At the r2SCAN+U level, tetragonal Cs2CrCl6 (I4/mmm) shows a formation energy of -1.67 eV/atom.
According to r2SCAN+U, orthorhombic VHPO4 (Cmcm) has a formation energy of -2.05 eV/atom.
According to r2SCAN+U, hexagonal Sr4Mn3O9 (P-6) has a formation energy of -2.59 eV/atom.
According to r2SCAN+U, hexagonal Sr3LaCo3O9 (P-6m2) has a largest atomic moment of 2.91 μB, a magnetisation of 0.00 T and a lead of parallel spins over the best other order of -9 meV per magnetic atom.
At the r2SCAN meta-GGA level, tetragonal CsAlSiS4 (I-4) shows a density of 2.60 g/cm³, an energy above competing phases of -36 meV/atom and a cohesive energy of 4.24 eV/atom.
According to HSE06 hybrid DFT, monoclinic MgHAsO4 (P2_1/c) has a theoretical band gap of 4.32 eV.
At the DFT (PBEsol) level, orthorhombic CaNb3O6 (Immm) shows a density of 5.76 g/cm³ and a states at Fermi level of 0.42 per eV per atom.
As measured, CuS (covellite, P63/mmc) has a formation enthalpy of -0.275 eV/atom (298.15 K). At the DFT (PBE) level, CuS (Pa-3) shows a formation energy of -0.09 eV/atom.
At the a Pourbaix diagram (r2SCAN, with tabulated energies of ions and oxides) level, Na3MoRh2As3 (P21/m) (pH: 7) shows a driving force to decompose in water at pH 7 and 1.23 V of 3.79 eV per atom, a share of its atoms other than O and H that dissolve or leave as gas at pH 7 and 1.23 V of 78 % and a volume of the solids with oxygen that it turns into at pH 7 and 1.23 V, over its own of 0.4.
As measured, Li3Bi (Fm-3m) has a formation enthalpy of -232.3 kJ/mol. According to r2SCAN meta-GGA, Li3Bi (P6/mmm) has a formation energy of -0.50 eV/atom.
At the r2SCAN meta-GGA level, Re2MnNiSi2 (Cmcm) (no spin) shows a bulk modulus of 307 GPa.
According to spin-polarised G0W0@r2SCAN, gamma-iron(III) oxyhydroxide (Cmc2_1) has a margin from the conduction edge up to the lowest empty d level by G0W0 from r2SCAN of 0.00 eV.